Simulation summary

compound	space group	system	theory	result	experimental value
rock-salt ScS	Fm-3m, #225	-	LDA	N(E) within ~0.2 eV of EF 0.492 states/eV per atom; average band velocity magnitude at EF 7.644 10⁵ m/s; G_VRH 62.69 GPa; VRH-averaged elastic modulus E 160.0 GPa; second-order elastic constant C11 293.8 GPa; second-order elastic constant C12 31.67 GPa	-
LaGaO3	Imma	-1.5% uniaxial strain along [001]	HSE06	calculated minimum direct energy gap 5.133 eV	unstrained LaGaO3 (Pnma): band gap = 4.4 eV
ZrTiSi2	Pmn21	-2.4% biaxial strain in the (001) plane	MACE-MPA-0 (machine-learned potential)	average volume per atom 15.7 Å^3/atom	-
orthorhombic SnHfSi2O8	Imm2, #44	-	MACE-MPA-0 (machine-learned potential)	min. optical phonon freq. at Γ (imag. as negative) -143.9 cm^-1	-
rhombohedral LiHgAs3O6	R3, #146	-	MACE-MPA-0 (machine-learned potential)	average volume per atom 19.7 Å^3/atom	-
hexagonal ZnTe	P63mc, #186	-	PBE0	calculated minimum direct energy gap 2.852 eV	ZnTe (P63mc): band gap = 2.3 eV (nanostructure, micro-photoluminescence of single nanowires at room temperature)
Ga5AlP5As	Cm	+1% biaxial strain in the (001) plane	MACE-MPA-0 (machine-learned potential)	energy difference ΔE with respect to the unstrained lattice 1.630 meV per atom; mean biaxial stress (tension positive) 1.196 GPa	-
C14 Laves phase NbFe2	P63/mmc	+0.75% shear strain between [0001] and [1-100]	PBE	N(E) within ~0.4 eV of EF 1.365 states/eV per atom; electron spin polarization in an energy window around EF -5.49 %; maximum spin magnetic moment on a single atom 1.398 Bohr magnetons; energy difference ΔE with respect to the unstrained lattice 0.172 meV per atom; τ_shear 0.578 GPa	-
monoclinic Ge2Si	C2/m, #12	+0.5% (001) biaxial strain	Tersoff (force field)	energy difference ΔE with respect to the unstrained lattice 0.575 meV per atom; mean biaxial stress (tension positive) 0.842 GPa	-
rutile VO2	-	-	PBEsol	magnetic moment 0.33 μ_B/atom	-
rutile HfO2	-	+3% (001) biaxial strain	HSE06@PBE	calculated minimum direct energy gap 5.532 eV	unstrained HfO2 (monoclinic, P21/c): smallest direct gap = 5.61 eV (powder, 300 K, diffuse reflectance)
monoclinic ordered In0.5Ga0.5S0.125Se0.875	Pm, #6	-	HSE06@PBE	calculated minimum direct energy gap 1.210 eV	-